| formula | symmetry | case | theory | result | expt. |
|---|---|---|---|---|---|
| orthorhombic LaPt2GeAs | Pmm2, no. 25 | - | PET-MAD-S 1.6 (machine-learned potential) | lowest optical phonon frequency at Γ (imaginary shown as negative) -53.53 cm-1 | - |
| orthorhombic Si4CGe3 | Amm2, no. 38 | +1.5% uniaxial strain along [100] | PBEsol | mean density of states in a window of roughly ±0.2 eV centred on EF 0.136 states/eV per atom | - |
| PtPdNi2Ge4 | Pm | - | SevenNet-0 (machine-learned potential) | volume 15.1 Å^3/atom | - |
| rhombohedral MgBi2SnO6 | R3, no. 146 | - | LDA | mass density 8.504 g/cm³; average nearest-neighbour interatomic distance 2.088 angstrom; lattice parameter a 5.638 angstrom; c-axis length 13.98 angstrom; ⟨d⟩ from the Sn site to its 6 NNs 2.065 angstrom | - |
| monoclinic HfTiSe4 | Pc, no. 7 | - | HSE06 | computed minimum vertical band gap 1.096 eV | - |
| trigonal In4Se3S | P3m1, no. 156 | - | HSE06 | computed energy gap 1.22 eV | - |
| tetragonal Ba3Sn2Te7 | I4/mmm, no. 139 | at 1 GPa | PBEsol | volumetric change -2.827 % | - |
| hexagonal TaN | P63/mmc, no. 194 | - | PBEsol | volume 10.6 Å^3/atom | volume 9.89 Å³/atom (diffraction) |
| Ge2TeSe | - | sheet | RPBE | average electron effective mass 0.11 m0 | - |
| rhombohedral HfZr3C3N | R3m, no. 160 | -0.8% biaxial strain in the (11-20) plane | PET-OMat-S (machine-learned potential) | strain energy per atom 2.561 meV atom⁻¹; mean in-plane normal stress in the tension-positive convention -4.051 GPa | - |
| Ni2InSb | P21 | at 12 GPa | LDA (VWN) | mean density of states in a window of roughly ±0.2 eV centred on EF 0.406 states/eV per atom | - |
| ScTa | P4/mmm | - | AM05 | volume 19.5 Å^3/atom | - |
| tetragonal Li2BiNbO6 | P4/m, no. 83 | at 16 GPa | r2SCAN | volumetric change -8.751 % | - |
| rhombohedral Fe3AlO6 | R3, no. 146 | - | SevenNet-l3i5 (machine-learned potential) | volume 10.1 Å^3/atom | - |
| trigonal WMo3S3Se5 | P3m1, no. 156 | +0.8% biaxial strain in the (0001) plane | PBE+D3(BJ) | harmonic mean of the directional hole effective masses 0.897 m0; strain energy per atom 1.684 meV atom⁻¹; mean in-plane normal stress in the tension-positive convention 1.912 GPa | - |
| trigonal W3Mo5N8 | P-3m1, no. 164 | -3% biaxial strain in the (0001) plane | r2SCAN | lattice parameter a 2.765 angstrom; c-axis length 23.34 angstrom; mass density 12.29 g/cm³; average nearest-neighbour interatomic distance 2.137 angstrom; minimum distance from W to its nearest neighbors 2.107 angstrom; longest W–X distance (X = first-shell neighbor) 2.199 angstrom | - |